crystal  space group  system  lab value  theory  result
cubic SrPtB  No. 198  -  -  r²SCAN  net moment 0.00 μB per atom
CoRhAs  Pnma  -  -  PBE  largest atomic moment 0.40 μB; magnetisation 0.13 T; size of the spin polarisation at Fermi level 41 %; lead of parallel spins over the best other order 4 meV per magnetic atom
NaInTe2  I4/mcm  -  volume = 31.53 Å³/atom (diffraction)  r2SCAN+rVV10  volume 30.8 Å³ per atom
orthorhombic HfMnCo₂H  No. 71  transition: Curie  -  r2SCAN linear response, Monte Carlo  Curie temperature by linear response 1149 K
Nb2IrAl3  P63/mmc  -  -  r²SCAN  volume 15.4 Å³ per atom
cubic Mg₂RuPt  No. 225  -  -  r²SCAN  net moment 0.00 μB per atom
monoclinic CaCu₂MnO₆  No. 12  -  -  r2SCAN+U  volume 11.8 Å³ per atom
cubic Sc₄Pt₆Ga₇  No. 229  -  -  r²SCAN  net moment 0.00 μB per atom
LiIr  P63/mmc  -  LiIr (P-6m2): volume = 13.36 Å³/atom (diffraction)  r²SCAN  volume 13.3 Å³ per atom
cubic AgMn₂Te₄  No. 227  -  -  r²SCAN  density 6.21 g/cm³; energy above competing phases 2 meV/atom; cohesive energy 2.99 eV/atom; states at Fermi level 0.43 per eV per atom
BiTaO4  Pnna  -  -  r2SCANh  net moment 0.00 μB per atom
B1 SrTe  -  -  density = 4.83 g/cm³ (rock-salt), cohesive energy = 165 kcal/mol  r²SCAN  density 4.74 g/cm³; cohesive energy 4.07 eV/atom
HgVF4  C2/m  -  -  r2SCAN+U  volume 29.8 Å³ per atom
monoclinic CaCd₂Fe(SO₄)₄  No. 6  -  -  r²SCAN  volume 12.2 Å³ per atom
monoclinic VF₃  No. 14  -  -  r²SCAN  largest atomic moment 1.52 μB; magnetisation 0.47 T; lead of parallel spins over the best other order 10 meV per magnetic atom
orthorhombic Ti₃Nb₄Mo₂Se  No. 63  -  -  r²SCAN  density 7.70 g/cm³; energy above competing phases 18 meV/atom; cohesive energy 5.66 eV/atom; states at Fermi level 0.85 per eV per atom